Calculated properties

Formula  Space group  System  Theory  Remark  Result  observed
ScICl  #2  -  rev-vdW-DF2  doubtful: a label or description may not fit the structure that was computed  density of states within about 0.4 eV of the Fermi energy 0.762 states/eV per atom; ΔE relative to the C2/m configuration -0.101 meV atom⁻¹  -
GaZn<sub>2</sub>Pd<sub>4</sub>Mg  #38  -  GGA-PBEsol  doubtful: it relaxed to a cell whose proportions differ from the given one's by over 8%  density of states within about 0.4 eV of the Fermi energy 0.293 states/eV per atom; ΔE relative to the P4/mmm configuration 4.292 meV atom⁻¹  -
AgCuSnTe3  P21/m  -  SOGGA  -  density of states within about 0.4 eV of the Fermi energy 0.434 states/eV per atom  -
Ni<sub>9</sub>CrSc<sub>2</sub>  #123  -  vdW-DF2  -  density of states within about 0.4 eV of the Fermi energy 0.935 states/eV per atom; spin polarization near the Fermi level 27.10 %; maximum local spin moment 1.316 Bohr magnetons  -
TiNbMoCu  Pmmm  +0.5% biaxial strain in the (001) plane  vdW-DF2  -  density of states within about 0.4 eV of the Fermi energy 0.969 states/eV per atom; E(ε) − E(0) 0.454 meV atom⁻¹; avg. in-plane stress (+ = tension) 0.990 GPa  -
Al<sub>2</sub>Cu<sub>3</sub>Ti  #194  -  HSE06 hybrid DFT  -  density of states within about 0.4 eV of the Fermi energy 0.369 states/eV per atom  -
ordered VMo<sub>0.5</sub>W<sub>0.5</sub>S<sub>4</sub>  #25  -  r2SCAN-L  -  density of states within about 0.4 eV of the Fermi energy 0.500 states/eV per atom  -
ordered Cs<sub>1.5</sub>Rb<sub>0.25</sub>K<sub>0.25</sub>HgP  #8  on the lattice of Cs6RbKAu4P4  GGA-PBEsol  -  density of states within about 0.4 eV of the Fermi energy 0.365 states/eV per atom  -
Al<sub>6</sub>Cu<sub>5</sub>  #71  on the lattice of Pt5Al6  optB88-vdW  -  density of states within about 0.4 eV of the Fermi energy 0.313 states/eV per atom  -
AuNi<sub>7</sub>Ag<sub>2</sub>Ca<sub>2</sub>  #6  -  MS-PBEl  -  density of states within about 0.4 eV of the Fermi energy 0.981 states/eV per atom  -
Al<sub>4</sub>AuCuZr<sub>6</sub>  #139  -  GGA-PBEsol  -  density of states within about 0.4 eV of the Fermi energy 0.697 states/eV per atom  -
Ni<sub>2</sub>Sc<sub>7</sub>Te<sub>2</sub>  #44  -3% uniaxial strain along [100]  HSE06 hybrid DFT  -  density of states within about 0.4 eV of the Fermi energy 0.577 states/eV per atom; E(ε) − E(0) 6.833 meV atom⁻¹; uniaxial stress (tension positive) -3.518 GPa  -
Ga<sub>4</sub>AgCu<sub>3</sub>Pt<sub>8</sub>  #71  at 2.5 GPa  LDA (VWN)  -  density of states within about 0.4 eV of the Fermi energy 0.262 states/eV per atom  -
Ru3Pd3Al5Sn  Cmm2  -  TASK  -  density of states within about 0.4 eV of the Fermi energy 0.209 states/eV per atom  -
pentaniobium trisilicide  #140  +1.5% uniaxial strain along [100]  HISS  -  density of states within about 0.4 eV of the Fermi energy 0.314 states/eV per atom  -
GaW<sub>3</sub>C<sub>2</sub>  #194  -  r2SCAN+rVV10  -  density of states within about 0.4 eV of the Fermi energy 0.572 states/eV per atom  -
Al3B3N4As2  P3m1  on the lattice of Al3B3N4P2  rev-vdW-DF2  doubtful: the average over energy may be far from the value at the Fermi level itself, and can even change the other way  density of states within about 0.4 eV of the Fermi energy 0.091 states/eV per atom  -
AgZn<sub>2</sub>S<sub>4</sub>  #227  on the lattice of Co2AgS4  r2SCAN meta-GGA  -  density of states within about 0.4 eV of the Fermi energy 0.670 states/eV per atom  -
NbV2W9  Immm  +5.4% shear strain between [010] and [001]  GGA-PBEsol  -  density of states within about 0.4 eV of the Fermi energy 0.452 states/eV per atom; E(ε) − E(0) 16.41 meV atom⁻¹; σ<sub>shear</sub> 6.323 GPa  -
MoHf<sub>4</sub>Se<sub>5</sub>Te<sub>5</sub>  #156  -  HSE06 hybrid DFT  -  density of states within about 0.4 eV of the Fermi energy 0.203 states/eV per atom  -
SnSi4C  P3m1  -3% biaxial strain in the (0001) plane, other dimensions held  r2SCAN+rVV10  -  density of states within about 0.4 eV of the Fermi energy 0.229 states/eV per atom; E(ε) − E(0) 16.91 meV atom⁻¹; avg. in-plane stress (+ = tension) -5.472 GPa  -
Pt<sub>4</sub>TiS<sub>4</sub>Se<sub>6</sub>  #156  +6.75% shear strain between [1-100] and [0001]  rev-vdW-DF2  -  density of states within about 0.4 eV of the Fermi energy 0.319 states/eV per atom; E(ε) − E(0) 3.736 meV atom⁻¹; σ<sub>shear</sub> -0.153 GPa  -
Sc8In2AlGa  Imm2  +4.5% biaxial strain in the (100) plane  OFR2  -  density of states within about 0.4 eV of the Fermi energy 1.123 states/eV per atom  -
TaNb3C4  P21/m  at 3 GPa  WC  -  density of states within about 0.4 eV of the Fermi energy 0.348 states/eV per atom  -
Al<sub>3</sub>Cu<sub>6</sub>NbTi<sub>2</sub>  #123  -0.5% biaxial strain in the (001) plane  r2SCAN meta-GGA  -  density of states within about 0.4 eV of the Fermi energy 0.471 states/eV per atom; spin polarization near the Fermi level 10.56 %; maximum local spin moment 0.761 Bohr magnetons  -
GaPdMg  #14  -  GGA-PBEsol  -  density of states within about 0.4 eV of the Fermi energy 0.286 states/eV per atom  -
CuAgN2C2O2  P-1  P-1 order with 0% unlike pairs  DFT-LDA  -  density of states within about 0.4 eV of the Fermi energy 0.245 states/eV per atom  -
PdF2-type cobalt(II) fluoride  -  spins up-up-down-down  DFT-LDA  -  density of states within about 0.4 eV of the Fermi energy 1.323 states/eV per atom; maximum local spin moment 2.465 Bohr magnetons; relative energy vs. the run started with all spins parallel 48.12 meV per Co atom  CoF2 (P42/mnm): ordered moment = 2.57 μB (for Co, at a low temperature)
Ti<sub>4</sub>GeSe<sub>10</sub>  #164  -  HSE06+D3(BJ)  -  density of states within about 0.4 eV of the Fermi energy 0.117 states/eV per atom  -
PtSn<sub>2</sub>NbTe<sub>7</sub>Se  #6  -0.75% uniaxial strain along [001]  r2SCAN meta-GGA  -  density of states within about 0.4 eV of the Fermi energy 0.495 states/eV per atom  -
Ru<sub>3</sub>SrBa<sub>2</sub>O<sub>9</sub>  #166  -  rVV10  -  density of states within about 0.4 eV of the Fermi energy 0.611 states/eV per atom  -
Ni<sub>7</sub>GeSi<sub>6</sub>  #123  -  vdW-DF2  -  density of states within about 0.4 eV of the Fermi energy 0.357 states/eV per atom  -